Simulation summary

Q: What does r2SCAN+D3(BJ) give for ScAuTe3 [Cmc21]?
A: The formation energy is -0.59 eV/atom.

Task: estimate the GAM result for Pt5Ga [Cmmm].
Answer: formation energy -0.36 eV/atom

Task: estimate the PET-OMAD-S (machine-learned potential) result for Pb4MgS3Se2 [I4mm].
Answer: formation energy -0.66 eV/atom

Q: What does vdW-DF-cx give for rhombohedral Al₇P₂As₄Sb [R3m] (remark: doubtful: it includes the strain energy of another functional's geometry)?
A: The formation energy is -0.44 eV/atom.

Q: What does r²SCAN give for trigonal Au₂CrO₂ [P-3m1]?
A: The formation energy is -1.24 eV/atom.

Task: estimate the AM05 result for orthorhombic CaCu₂In [Pmma] (remark: doubtful: it includes the strain energy of another functional's geometry).
Answer: formation energy -0.21 eV/atom

Task: estimate the SevenNet-l3i5 (machine-learned potential) result for BaLaAgS3 [Cmcm].
Answer: formation energy -1.70 eV/atom

Q: What does LDA give for hexagonal V₂PdN [P6₃/mmc] (remark: doubtful: it includes the strain energy of another functional's geometry)?
A: The formation energy is -0.94 eV/atom.

Task: estimate the LAK result for AlInGaBAs4 [Pm] (remark: doubtful: it includes the strain energy of another functional's geometry).
Answer: formation energy -0.23 eV/atom

Q: What does r2SCAN+rVV10 give for trigonal CaIrPtO₆ [P312]?
A: The formation energy is -1.34 eV/atom.

Q: What does PET-OMat-S (machine-learned potential) give for Nb5VAl2 [I4/mmm]?
A: The formation energy is -0.14 eV/atom.

Task: estimate the HSE result for monoclinic BeCuGaTe₃ [Cm].
Answer: formation energy -0.43 eV/atom

Task: estimate the HSE result for monoclinic In₂AlN₃ [Pm].
Answer: formation energy -0.37 eV/atom

Task: estimate the PET-OMat-S (machine-learned potential) result for monoclinic Ga₃AlSbAs₃ [Pm].
Answer: formation energy -0.29 eV/atom

Q: What does GGA-PBEsol give for monoclinic LuInSb₂O₈ [Cm]?
A: The formation energy is -1.87 eV/atom.

Q: What does PET-OMat-S (machine-learned potential) give for tetragonal Zr₃In₂Ga [P4/mmm]?
A: The formation energy is -0.40 eV/atom.

Q: What does GGA-PBEsol give for orthorhombic Ni₄ZnCuAl₂ [Cmmm]?
A: The formation energy is -0.44 eV/atom.

Task: estimate the LDA result for orthorhombic Tl₃FBr₂ [Immm].
Answer: formation energy -1.15 eV/atom

Q: What does PET-MAD-S 1.6 (machine-learned potential) give for ZnSe [P42/mnm]?
A: The formation energy is -0.81 eV/atom.
When ZnSe (F-43m) is measured, the formation enthalpy is -160 kJ/mol, or -0.85 eV/atom (298 K, thermochemical tables).

Q: What does GGA-PBEsol give for orthorhombic ordered CdS₀.₂Te₀.₈ [Imm2]?
A: The formation energy is -0.42 eV/atom.

Q: What does LDA give for Ti2NbAlC2 [P3m1] (remark: doubtful: it includes the strain energy of another functional's geometry)?
A: The formation energy is -0.81 eV/atom.

Q: What does r2SCAN+SOC give for monoclinic Hg₃ZnSeTe₃ [Pm]?
A: The formation energy is -0.31 eV/atom.

Task: estimate the LDA result for tetragonal Rb₄GaI₅ [I4] (remark: doubtful: it includes the strain energy of another functional's geometry).
Answer: formation energy -1.49 eV/atom

Q: What does r2SCAN-L give for rhombohedral WB₂ [R-3m]?
A: The formation energy is -0.29 eV/atom.

Q: What does TM give for monoclinic MnRuP₄ [P2/m] (remark: doubtful: it includes the strain energy of another functional's geometry)?
A: The formation energy is -0.54 eV/atom.

Task: estimate the r²SCAN result for cubic Cs₂PdH₆ [Fm-3m].
Answer: formation energy -0.29 eV/atom

Task: estimate the MACE-MPA-0+D3(BJ) (machine-learned potential) result for cubic Cs₂LiSb [F-43m].
Answer: formation energy -0.28 eV/atom

Q: What does MS1 give for tetragonal Ti₄C₃ [I4/mmm] (remark: doubtful: it includes the strain energy of another functional's geometry)?
A: The formation energy is -0.80 eV/atom.

Q: What does GGA-PBEsol give for HfTi3Pd2 [P4mm]?
A: The formation energy is -0.47 eV/atom.

Task: estimate the GGA-PBEsol result for orthorhombic InGaAl₂Sb₄ [Amm2].
Answer: formation energy -0.09 eV/atom

Task: estimate the HSE result for cubic Li₂AgSn [Fm-3m].
Answer: formation energy -0.30 eV/atom

Task: estimate the RPA@r2SCAN result for tetragonal WRuNi₂ [I-4m2].
Answer: formation energy -0.01 eV/atom